Simulation summary

NaTlS (P3m1) | PBEsol+D3(BJ) | V/N: 24.9 Å³/atom
Ti4C3N (Cmmm) | DFT-LDA | V/N: 9.5 Å³/atom
TiMoReS6 (Cm), P = 1.5 GPa | BEEF-vdW | V/N: 18.2 Å³/atom
Ge2Si (P-62m) | PET-OMat-S (machine-learned potential) | V/N: 18.4 Å³/atom
Sn2Ge3Si3 (Cm) | r2SCAN+rVV10 | V/N: 24.2 Å³/atom
B8 aluminum arsenide, uniaxial strain ε = +1% along [0001] | SCAN | V/N: 18.1 Å³/atom [experimental value: unstrained AlAs (F-43m): volume = 22.67 Å³/atom (diffraction)]
BaAl2ZrO6 (P-3m1) | TM | V/N: 12.8 Å³/atom
Au3CuAg2 (C2/m) | HSE12s+SOC | V/N: 16.7 Å³/atom
KRbTl2O2 (Cm) | HSE | V/N: 25.2 Å³/atom
Lu2InSn3O6 (C2/m) | GGA-PBEsol | V/N: 16.2 Å³/atom
CuV2O6 (copper metavanadate) (P-1), uniaxial strain ε = -0.5% along [001] | MACE-MPA-0+D3(BJ) (machine-learned potential) | V/N: 12.3 Å³/atom
BaSrZn2SiSn (P3m1) | r²SCAN | V/N: 27.7 Å³/atom